Simulation summary

We ran HSE06@PBE on PbSnTe2 in Amm2 and found that its computed energy gap is 0.48 eV. We ran DFT-r2SCAN on a Bi<sub>Pd</sub> center in CsCl-type PdAl (1 of 16 replaced) and found that its cell length a is 3.089 angstrom, its average bond length at the dopant site (8 nearest neighbors) is 2.863 angstrom and its relative change in volume per atom is 3.703 %. When Fe substituting for Al in tau-MnAl in P4/mmm (1 in 16) is calculated with DFT-HSE06 (remark: doubtful: it includes the strain energy of another functional's geometry), the ΔE<sub>sub</sub> is 0.36 eV. We ran DFT-r2SCAN on a (001) slab of orthorhombic YPt<sub>4</sub>Ge (yttrium platinum germanide) in Pmma, no. 51 (t<sub>film</sub> = 20.5 Å) and found that its density of states N(E) averaged over approximately E<sub>F</sub> ± 0.2 eV is 0.340 states/eV per atom. We ran DFT (LDA) on Li3PrSb2 in P-3m1, no. 164 and found that its density of states N(E) averaged over approximately E<sub>F</sub> ± 0.2 eV is 2.446 states/eV per atom, its spin polarisation near the Fermi level is 94.26 % and its largest on-site spin moment is 2.453 Bohr magnetons. We ran PET-OMat-S (machine-learned potential) on a Cu<sub>Pt</sub> center in tetragonal PtPdSn<sub>4</sub> intermetallic in P4/mmm, no. 123 (1 of 4 replaced) and found that its ΔE<sub>sub</sub> is 1.49 eV. We ran DFT-r2SCAN on a (100) slab of orthorhombic Sr<sub>2</sub>Pd<sub>2</sub>Al intermetallic in Fdd2, no. 43 (t<sub>film</sub> = 10.2 Å) and found that its density of states N(E) averaged over approximately E<sub>F</sub> ± 0.2 eV is 0.661 states/eV per atom. We ran DFT-PBEsol on the (100) surface of HfW2TiO8 in Imm2 (10.1 Å film) and found that its density of states N(E) averaged over approximately E<sub>F</sub> ± 0.2 eV is 0.324 states/eV per atom. We ran SevenNet-l3i5 (machine-learned potential) on tetragonal BaMoFeP<sub>2</sub> (barium molybdenum iron phosphide) in I-4m2, no. 119 (remark: without LO-TO splitting) and found that its highest phonon wavenumber at q = 0 (without LO–TO splitting) is 398 cm-1. We ran DFT-r2SCAN on Ge3C in R-3m and found that its volume per atom is 17.3 Å^3/atom. We ran DFT-r2SCAN on rhombohedral KRuO<sub>3</sub> (potassium ruthenium oxide) in R-3m, no. 166 and found that its cell length a is 5.361 angstrom and its c lattice constant is 17.09 angstrom. When monoclinic LiH<sub>2</sub>N in C2/c, no. 15 is calculated with HISS, the electron effective mass m* is 0.58 m0. We ran GAM on a Ni<sub>Au</sub><sup>×</sup> center in cubic Ni<sub>3</sub>AuC (nickel gold carbide) in Pm-3m, no. 221 (35-atom cell, chemical potentials of the pure elements) (remark: doubtful: it includes the strain energy of another functional's geometry) and found that its E<sub>form</sub> is 0.10 eV. We ran PET-OMat-S (machine-learned potential) on tetragonal HfW<sub>3</sub>N<sub>2</sub> (hafnium tungsten nitride) in P4mm, no. 99 and found that its incompressibility is 288 GPa. We ran DFT-r2SCAN on the (100) surface of Cu5Al2Si in I4/mmm (5.6 Å film) and found that its work function φ is 4.57 eV. We ran DFT-r2SCAN on a Na<sub>Ca</sub> center in rhombohedral CaPtAl<sub>2</sub> intermetallic in R3m, no. 160 (1 of 8 replaced) (remark: doubtful) and found that its density of states N(E) averaged over approximately E<sub>F</sub> ± 0.4 eV is 0.365 states/eV per atom. We ran DFT-HSE06 on orthorhombic Y<sub>3</sub>Si<sub>4</sub> (yttrium silicide) in Cmcm, no. 63 and found that its density of states N(E) averaged over approximately E<sub>F</sub> ± 0.4 eV is 0.278 states/eV per atom, its G<sub>Hill</sub> is 61.51 GPa, its modulus of elasticity (Hill average) is 147.3 GPa and its Poisson's ratio from the Hill-averaged bulk and shear moduli is 0.197. When the neutral Pd self-interstitial in BaPdSbO6 in P312 (supercell size: 27 atoms, reference: pure elements) is calculated with TM (remark: doubtful: it includes the strain energy of another functional's geometry), the E<sub>form</sub> is -2.22 eV. When Cd substituting for Mg (6-fold site) in Mg2Mo3O8 in P63mc (1 in 4) is calculated with DFT-PBEsol (remark: doubtful: a label or description may not fit the structure that was computed), the ΔE<sub>sub</sub> is 3.43 eV. When a H<sub>i</sub><sup>×</sup> center in tetragonal RhCo<sub>3</sub>Al<sub>4</sub> intermetallic in P4/mmm, no. 123 (cell size N<sub>atoms</sub> = 32) is calculated with SOGGA11 (remark: doubtful), the density of states N(E) averaged over approximately E<sub>F</sub> ± 0.4 eV is 0.470 states/eV per atom and the net spin magnetisation per cell is 0.025 Bohr magnetons. We ran SG4 on a Ga<sub>Ge</sub> center in trigonal Ca<sub>3</sub>PdAl<sub>3</sub>Ge<sub>2</sub> (calcium palladium aluminum germanide) in P31m, no. 157 (1 of 6 replaced) (remark: doubtful: it includes the strain energy of another functional's geometry) and found that its ΔE<sub>sub</sub> is 0.73 eV. When rhombohedral RbPdF<sub>6</sub> (rubidium palladium fluoride) in R-3m, no. 166 is calculated with PET-MAD-S 1.6 (machine-learned potential), the volume per atom is 15.8 Å^3/atom. We ran MACE-MPA-0 (machine-learned potential) on trigonal Ti<sub>2</sub>Ta<sub>2</sub>AlC<sub>3</sub> (titanium tantalum aluminum carbide) in P3m1, no. 156 and found that its elastic constant C<sub>44</sub> is 136.2 GPa and its Poisson's ratio from the Hill-averaged bulk and shear moduli is 0.226. We ran DFT-PBEsol on a (010) slab of orthorhombic Ta<sub>2</sub>Rh<sub>3</sub> intermetallic in Fdd2, no. 43 (t<sub>film</sub> = 13.1 Å) and found that its work function φ is 4.58 eV. We ran SCAN on a Nb<sub>Mg</sub> center in hexagonal magnesium diboride (1 of 8 replaced) (remark: doubtful: it includes the strain energy of another functional's geometry) and found that its ΔE<sub>sub</sub> is -1.52 eV. When the (001) surface of Pt8In in I4/mmm (5.9 Å film) is calculated with mBEEF, the work function φ is 5.66 eV. Experimentally, ZnTe (P63mc) has a volume of 27.59 Å³/atom (diffraction). When wurtzite ZnTe in P63mc is calculated with Stillinger-Weber (force field), the volume per atom is 28.4 Å^3/atom. When a Ga<sub>In</sub> center in hexagonal V<sub>4</sub>InAlC<sub>2</sub> (vanadium indium aluminum carbide) in P-6m2, no. 187 (1 of 4 replaced) is calculated with HSEsol, the density of states N(E) averaged over approximately E<sub>F</sub> ± 0.4 eV is 0.410 states/eV per atom. We ran DFT-PBEsol on a (100) slab of orthorhombic Ba<sub>2</sub>HgSbBi in Cmc2<sub>1</sub>, no. 36 (t<sub>film</sub> = 7.4 Å) and found that its electron affinity (EA) is 3.06 eV. We ran DFT-r2SCAN on the (100) surface of In4SbTe3 in I4/mmm (15.3 Å film) and found that its specific surface energy is 0.27 J/m^2. We ran DFT (LDA) on a Va<sub>Al</sub><sup>×</sup> center (next to 2 Al, 2 As and 4 P) in monoclinic Al<sub>2</sub>PAs in C2/m, no. 12 (32-atom cell, chemical potentials of the pure elements) (remark: doubtful: it includes the strain energy of another functional's geometry) and found that its E<sub>form</sub> is 1.84 eV. We ran r²SCAN+SOC on a Cd<sub>Ag</sub> center in tetragonal AgCuZnGeTe<sub>4</sub> in I-4, no. 82 (20% Cd doping) and found that its density of states N(E) averaged over approximately E<sub>F</sub> ± 0.4 eV is 0.186 states/eV per atom.